Simulation summary

compound & symmetry & case & method & remark & result & measured \\
\hline
CuTe & - & sheet, +4.5% biaxial strain in its plane & PBE & - & mean distance to the nearest neighbour 2.651 Å; height between the outermost atoms 3.673 Å; shortest distance from Te to its first shell of neighbours 2.651 Å; longest distance from Te to its first shell of neighbours 2.684 Å & - \\
ordered CuGaS0.5Se1.5 & C2 & - & LDA & doubtful: the gap is so narrow that the bands may be inverted & hole mass (harmonic mean over directions) 0.128 m_e & - \\
ordered Sn0.2Si0.8C & I-4m2 & shear strain of +1.8% between the [100] and [001] directions & PBE & doubtful & static permittivity 11.3 & - \\
TiNbGa2 & Pmmm & (001) plane strained biaxially by -0.75% & LDA & - & lattice constant a 2.767 Å; lattice constant b 3.891 Å; lattice constant c 5.574 Å; density 7.754 g/cm³; mean distance to the nearest neighbour 2.738 Å; shortest distance from Ga to its first shell of neighbours 2.719 Å & - \\
Ga4AlAs5 & Imm2 & -2.25% uniaxial strain along [100] & revPBE+D3(BJ) & - & calculated smallest direct gap 0.703 eV & Al0.2Ga0.8As (alloy, F-43m): band gap 1.76 eV (film, low temperature, -400 mV bias, photocurrent onset) \\
hexagonal YAlO3 & - & - & PBEsol & - & volume 11.7 Å³/atom & volume 12.34 Å³/atom (diffraction) \\
Ni3Cd3Te4 & Pm & - & PET-OMat-S (machine-learned potential) & - & lowest optical phonon at the zone centre (negative if imaginary) 34.06 cm⁻¹ & - \\
PbGe2Se3 & P-3m1 & keeping the PbSn2Se3 lattice & PBE & - & mean distance to the nearest neighbour 3.021 Å; mean distance from the Ge site to its 6 nearest neighbours 2.990 Å & - \\
MgSiO3 & C2/m & -1.5% biaxial strain in the (100) plane & r2SCAN & - & calculated smallest direct gap 6.021 eV & unstrained MgSiO3 (enstatite, Pbca): band gap 8.8 eV (300 K, normal-incidence specular reflectance) \\
Fe4N & Pm-3m & - & PBE & - & density of states within about 0.2 eV of the Fermi level 1.065 states/eV per atom; spin polarisation near the Fermi level -42.56 %; largest spin moment on one atom 2.913 μB & ordered moment 2.98 μB (for Fe, at the cube corner, the larger of two, by neutron diffraction) \\
InGaO3 & R32 & -2.25% biaxial strain in the (0001) plane, other dimensions held & PBE & - & mean electron mass 0.19 m_e & - \\
14H-SiC & - & (0001) plane strained biaxially by +0.8% & GFN1-xTB (tight binding) & - & mean electron mass 0.65 m_e & unstrained SiC (phase not stated): electron mass 0.6 m_e (mean value) \\
ordered Ta0.25Nb0.75P & C2 & ε_[100] = -1%, uniaxial & PBEsol & - & lattice constant a 4.645 Å; lattice constant b 11.35 Å; lattice constant c 4.689 Å; density 7.843 g/cm³; mean distance to the nearest neighbour 2.505 Å; shortest distance from P to its first shell of neighbours 2.504 Å & - \\
WTi2HfS8 & P-6m2 & - & PBE+D3(BJ) & - & volume 18.9 Å³/atom & - \\
ReSSe & P6_3mc & P = 1 GPa & r2SCAN+rVV10 & - & density of states within about 0.2 eV of the Fermi level 0.881 states/eV per atom & - \\
Ba2AgSb & Fm-3m & +1% biaxial strain in the (110) plane, other dimensions held & PBE & - & lowest optical phonon at the zone centre (negative if imaginary) 51.61 cm⁻¹ & - \\
YScGa2N4 & R-3m & - & PET-MAD-S 1.6 (machine-learned potential) & - & volume 11.1 Å³/atom & - \\
Zr3Te2S & R32 & +1.6% biaxial strain in the (0001) plane & PBE & without LO-TO splitting & top optical phonon 242 cm-1 & - \\
ordered PbZr0.5Ti0.5O3 & Pmm2 & - & LDA & doubtful: it includes the strain energy of another functional's geometry & energy of formation -2.74 eV/atom & - \\
Pb2AlTaO6 & P4/mmm & (001) plane strained biaxially by -1% & r2SCAN & - & volume 12.1 Å³/atom & - \\
body-centered cubic Mo & - & ε_[111] = -1.2%, uniaxial & PBE & - & volume 15.8 Å³/atom & unstrained Mo (Im-3m): volume 15.57 Å³/atom (diffraction) \\
ordered Si0.5Ge0.5 & P2_1/m & (001) plane strained biaxially by +2% & Tersoff (force field) & - & energy relative to the unstrained cell 9.690 meV/atom; mean in-plane stress, positive in tension 3.538 GPa & - \\
ordered Hg0.5Mg0.25Zn0.25S & P3m1 & P3m1 configuration, 40% heteroatomic pairs & PBE+D3(BJ) & - & calculated band gap 0.71 eV & - \\
ordered Ge0.5Si0.5O2 & P321 & P = 6 GPa & PBEsol & - & calculated band gap 4.11 eV & - \\
Cd2Si2As3I3 & Cm & - & revPBE & doubtful: it includes the strain energy of another functional's geometry & energy of formation -0.15 eV/atom & - \\
WMoS2Se2 & Cm & +0.5% biaxial strain in the (100) plane & PBE+D3(BJ) & - & lattice constant a 25.44 Å; lattice constant b 3.229 Å; lattice constant c 5.589 Å; density 7.431 g/cm³; mean distance to the nearest neighbour 2.449 Å; shortest distance from Mo to its first shell of neighbours 2.407 Å & - \\
NbMnB2 & Amm2 & collinear AFM, moments changing sign from one (100) plane to the next & PBE & - & density 7.045 g/cm³; mean distance to the nearest neighbour 2.041 Å & - \\
Co3Ni4Cu & P3m1 & -3% biaxial strain in the (10-10) plane, other dimensions held & PBEsol & - & calculated band gap 0.00 eV & - \\
ordered AlP0.5As0.25Sb0.25 & Pmm2 & P = 4 GPa & GFN1-xTB (tight binding) & - & volume 21.1 Å³/atom & - \\
Co2SeO4F2 & C2/c & - & PBE+U & - & volume 16.9 Å³/atom & - \\
η2-AlCu & C2/m & +2.4% uniaxial strain along [001], other dimensions held & PET-MAD-S 1.6 (machine-learned potential) & - & energy relative to the unstrained cell 4.418 meV/atom; uniaxial stress, positive in tension 4.195 GPa & - \\
NaZnHBr2 & Pmmm & - & PBEsol & - & energy of formation -0.82 eV/atom & - \\